Computed values

MVS run on stishovite (SiO2), (110) surface, 8.9 Å film finished: calculated VBM–CBM gap = 4.91 eV; vs measured: bulk SiO2 (P42/mnm): optical gap 8.75 eV (single crystal, 290 K, optical absorption threshold)
WC run on V3Mo2 in R-3m, (11-20) surface, 8.5 Å film finished: calculated VBM–CBM gap = 0.00 eV
PBE0 run on S4 Ti1 Zr1 in P-1 finished: calculated VBM–CBM gap = 1.76 eV
HSEsol run on Hf1 Ni1 Pt1 Zn1 (100) surface in I-4m2, 4.0 Å film finished: calculated VBM–CBM gap = 0.00 eV
WC run on Ga1 In1 Te3 (100) surface in C2, 19.1 Å film (remark: doubtful: the cell's symmetry or starting geometry may have kept it from a lower structure) finished: calculated VBM–CBM gap = 0.49 eV
hybrid DFT (HSE06) run on Be1 S1 Te1 Zn1 in Cm finished: calculated VBM–CBM gap = 2.39 eV
DFT (LDA) run on WMo4Se10 in Cm, sheet, 2 layers finished: calculated VBM–CBM gap = 1.14 eV; vs measured: bulk Mo0.8W0.2Se2 (alloy, P63/mmc): smallest direct gap 1.55 eV (single crystal, 300 K, A exciton transition energy, exciton binding not added, piezoreflectance)
vdW-DF-C09 run on Co3 Ti2 Y1 (110) surface in P4/mmm, 6.3 Å film finished: calculated VBM–CBM gap = 0.00 eV
hybrid DFT (HSE06) run on Nb1 O8 Ta1 V2 (001) surface in Immm, 10.0 Å film (remark: doubtful) finished: calculated VBM–CBM gap = 0.54 eV
MS1 run on Fe3 Si4 (010) surface in C2/m, 7.2 Å film finished: calculated VBM–CBM gap = 0.00 eV
HSE03 run on Hf3 In2 Pd1 Pt2 Zn1 (010) surface in Amm2, 19.3 Å film finished: calculated VBM–CBM gap = 0.00 eV
DFT (PBEsol) run on Co1 Rh2 Te4, film, in (001) orientation,, about 12 Å thick (on the ordered crystal's own axes) finished: calculated VBM–CBM gap = 0.00 eV
WC run on As2 Ni5 Sn1 (001) surface in Immm, 16.7 Å film finished: calculated VBM–CBM gap = 0.00 eV
hybrid DFT (HSE06) run on TlSe-type InGaSe2 (100) surface in I4/mcm, 4.0 Å film finished: calculated VBM–CBM gap = 0.36 eV
rev-vdW-DF2 run on Hf2ZrTi2S10 in C2/m, sheet, 1 layer finished: calculated VBM–CBM gap = 0.50 eV
hybrid DFT (HSE06) run on Cd1 K2 S4 Sn1 (100) surface in I-4, 14.5 Å film finished: calculated VBM–CBM gap = 2.88 eV; vs measured: bulk Cd1 K2 S4 Sn1 (monoclinic): band gap 2.2 eV
hybrid DFT (HSE06) run on Mg2AgAlS4 in I-42m, (100) surface, 5.7 Å film finished: calculated VBM–CBM gap = 2.56 eV
WC run on Au2 Ho1 (001) surface in I4/mmm, 4.5 Å film finished: calculated VBM–CBM gap = 0.00 eV
hybrid DFT (HSE06) run on Ag6 Al1, film, in (101) orientation,, about 9 Å thick ({771} on the underlying cubic axes), with Au for the outermost Ag finished: calculated VBM–CBM gap = 0.00 eV
DFT (PBEsol) run on Mg4 Sc1 Se5 (100) surface in I4/mmm, 3.8 Å film finished: calculated VBM–CBM gap = 0.00 eV
HISS run on Al3 Co2 Pt1 (101) surface in P4/mmm, 10.7 Å film finished: calculated VBM–CBM gap = 0.00 eV
vdW-DF3-opt2 run on Au1 Ca1 Zn3 (110) surface in Cmcm, 5.1 Å film finished: calculated VBM–CBM gap = 0.00 eV
hybrid DFT (HSE06) run on Pd2 V1, film, in (100) orientation,, about 12 Å thick finished: calculated VBM–CBM gap = 0.00 eV
HISS run on Nb1 O5 V1 (010) surface in P2_1/m, 3.7 Å film finished: calculated VBM–CBM gap = 4.63 eV
r2SCAN+rVV10+SOC run on Ga1 N4 Sc3 (010) surface in C2/m, 4.7 Å film finished: calculated VBM–CBM gap = 0.78 eV
SOGGA run on Ba2 F6 Ni1 (10-10) surface in P-3m1, 9.9 Å film finished: calculated VBM–CBM gap = 1.38 eV
hybrid DFT (HSE06) run on Mg2Ge2Sb3As in C2 finished: calculated VBM–CBM gap = 1.00 eV
HSE06+D3(BJ) run on Br1 I1 La1 in P2_1/m finished: calculated VBM–CBM gap = 0.00 eV
DFT (r2SCAN) run on Pt5Cu2Ga in Pbam, (100) surface, 10.7 Å film finished: calculated VBM–CBM gap = 0.00 eV
r2SCAN+SOC run on Cu1 In4 Pt2 (10-11) surface in R-3m, 3.7 Å film finished: calculated VBM–CBM gap = 0.00 eV
hybrid DFT (HSE06) run on Mo3 V1, film, in (010) orientation,, about 9 Å thick ({110} on the underlying cubic axes), with Nb for the outermost V finished: calculated VBM–CBM gap = 0.00 eV
hybrid DFT (HSE06) run on Ba2 In1 Zn1, film, in (110) orientation,, about 14 Å thick, with Y for the outermost Ba finished: calculated VBM–CBM gap = 0.00 eV